DFT results

ordered Ti<sub>0.75</sub>Zr<sub>0.25</sub>C [Cmmm], fixed Ti<sub>3</sub>VC<sub>4</sub> cell; HSE; calculated electronic band gap 0.00 eV
Y<sub>3</sub>Sc<sub>3</sub>C<sub>2</sub> [C2/m], ordered, space group C2/m, 61% unlike pairs; SevenNet-l3i5 (machine-learned potential); average volume per atom 22.2 Å³ per atom
MgNi<sub>2</sub>Ga [P4/mmm]; r²SCAN (remark: doubtful); ΔE relative to the Fm-3m configuration 15.97 meV atom⁻¹
Ruddlesden-Popper Ba2SnO4 [I4/mmm], +1.5% shear strain between [110] and [001]; r²SCAN; strain energy per atom 0.505 meV atom⁻¹; tangential stress 0.655 GPa
LuPd<sub>2</sub>Sb [Fm-3m]; r²SCAN; density ρ 11.28 g/cm³; mean nearest-neighbour distance 2.899 Å; cell parameter a 6.694 Å; average nearest-neighbor distance at the 8-coordinate Lu site 2.899 Å [experiment: a = 6.626 Å (polycrystal, powder X-ray diffraction)]
Ni3Ag [Pmm2]; r²SCAN; electronic density of states near the Fermi level (within about 0.2 eV) 0.962 states/eV per atom; average Fermi velocity 2.675 10⁵ m/s; electron spin polarization in an energy window around E<sub>F</sub> -69.10 %; maximum local spin moment 0.761 μ_B
rutile germania [P4<sub>2</sub>/mnm], [100] axis strained uniaxially by +1%; DFT-LDA; ε<sub>∞</sub> (isotropic average) 4.445; mean long-wavelength refractive index 2.108 [experiment: unstrained GeO2 (P42/mnm): electronic permittivity = 4.4 (along c); unstrained GeO2 (tetragonal, rutile, P42/mnm): refractive index = 2.05]
Sr<sub>2</sub>Cu<sub>2</sub>Cr<sub>2</sub>TeS<sub>5</sub> [Pm]; DFT-LDA; net spin moment 0.50 μB/atom
RbAgSiCl<sub>6</sub> [P312]; SevenNet-0+D3(BJ) (machine-learned potential); elastic stiffness constant C<sub>44</sub> 8.56 GPa; Poisson's ratio ν<sub>H</sub> in the Hill approximation 0.391; polycrystalline P-wave velocity 2.770 km/s; transverse sound velocity v<sub>t</sub> of the polycrystalline aggregate 1.171 km/s; elastic Debye temperature θ<sub>D</sub> 129.2 K
MoCo5 [Cmmm]; DFT-LDA; net spin moment 0.67 μB/atom
Ga5AlN2As4 [Cm], -3% uniaxial strain along [001]; GGA-PBEsol; average volume per atom 18.0 Å³ per atom
C<sub>2</sub>Si<sub>3</sub> [Imma], pressure: 1.5 GPa; LAK (remark: doubtful); electronic density of states near the Fermi level (within about 0.2 eV) 0.168 states/eV per atom
LiHg<sub>2</sub>GaSe<sub>4</sub> [I-4]; PET-OMat-S+D3(BJ) (machine-learned potential); Voigt–Reuss–Hill shear modulus 14.53 GPa; Young's modulus (Voigt–Reuss–Hill average) 39.14 GPa; elastic stiffness constant C<sub>11</sub> 54.70 GPa; elastic stiffness constant C<sub>12</sub> 39.19 GPa; elastic stiffness constant C<sub>13</sub> 35.74 GPa; elastic stiffness constant C<sub>33</sub> 53.53 GPa
InCuTiCl<sub>6</sub> [P312], +1.5% (0001) biaxial strain, out-of-plane dimension fixed; r2SCAN0; calculated electronic band gap 2.34 eV
Sb<sub>2</sub>RuTiO<sub>6</sub> [C2/m]; GGA-PBEsol; calculated electronic band gap 0.00 eV
Pd<sub>5</sub>Au<sub>2</sub>Cu [I4/mmm], [100] axis strained uniaxially by +1.5%; EAM (force field); strain energy per atom 1.154 meV atom⁻¹; applied uniaxial stress (σ > 0 for tension) 1.593 GPa
Li2RuO3 [Immm]; r²SCAN; electronic density of states near the Fermi level (within about 0.4 eV) 0.229 states/eV per atom; electron spin polarization in an energy window around E<sub>F</sub> -76.12 %; maximum local spin moment 1.470 μ_B
tetragonal molybdenum digermanide, [110] axis strained uniaxially by +1.6%; GGA-PBEsol; average volume per atom 15.0 Å³ per atom [experiment: unstrained MoGe2 (Pnma): volume = 15.65 Å³/atom (diffraction)]
InSiTe<sub>3</sub>, sheet, both in-plane lattice constants changed by -3%; TASK; ionisation energy 5.19 eV
Cu2ZnSnS4 [Ama2], +2.4% uniaxial strain along [100]; PBEsol+D3(BJ); electronic density of states near the Fermi level (within about 0.4 eV) 0.281 states/eV per atom; strain energy per atom 2.001 meV atom⁻¹; applied uniaxial stress (σ > 0 for tension) 1.415 GPa
Mg<sub>5</sub>HgSTe<sub>5</sub> [Pmm2], fixed Cd<sub>5</sub>HgSTe<sub>5</sub> cell; TPSSh; calculated min. direct gap 1.917 eV
Ca4FeNi2C5 [C2/m], +3% biaxial strain in the (001) plane; HSE (remark: not the ground state); calculated electronic band gap 0.00 eV
GaSe<sub>2</sub> [P1], ε = +2.4% along [100], all other strain components zero; M08-HX; calculated min. direct gap 4.040 eV
CsB<sub>3</sub>S<sub>5</sub> [P1], ε = +3% along [100], all other strain components zero; DD-r2SCANH; calculated electronic band gap 4.52 eV
Rh<sub>6</sub>Pt [C2/m], [010] axis strained uniaxially by +1.6%; GGA-PBEsol; average volume per atom 13.8 Å³ per atom
Ta<sub>3</sub>VCo<sub>2</sub> [Fmm2]; GGA-PBEsol; calculated electronic band gap 0.00 eV
PdSn [Pnma], -0.8% uniaxial strain along [010]; GGA-PBEsol; average volume per atom 19.0 Å³ per atom [experiment: unstrained PdSn (Pnma): volume = 18.74 Å³/atom (diffraction)]
Ni<sub>3</sub>GeS<sub>4</sub> [Amm2]; HSE (remark: doubtful: it includes the strain energy of another functional's geometry); ΔE relative to the I-42m configuration 19.50 meV atom⁻¹
Ir2PtNi [Cmcm]; WC; calculated electronic band gap 0.00 eV
zinc metasilicate ilmenite, +2% (10-10) biaxial strain, out-of-plane dimension fixed; HSE; calculated electronic band gap 5.38 eV
TiFe<sub>2</sub>Ga<sub>5</sub> [I4/mmm]; PET-OMat-S (machine-learned potential); minimum optical phonon frequency ω<sub>min</sub> at the Γ point (imaginary modes negative) 97.99 1/cm
Hf<sub>4</sub>Ru<sub>8</sub>SnGe<sub>3</sub> [Pm-3m]; r²SCAN; average volume per atom 15.3 Å³ per atom